* bilayer calcium ruthenate (Cmc2_1), (1 0 0) facet: RPBE adsorption energy of O by RPBE 2.41 eV
* AgGaTe2 (I-42d): QSGW with the vertex band gap by QSGW with the vertex 1.63 eV, least direct gap by QSGW with the vertex 1.63 eV [measured: band gap = 1.32 eV, band gap = 1.32 eV (chalcopyrite, 298 K, direct)]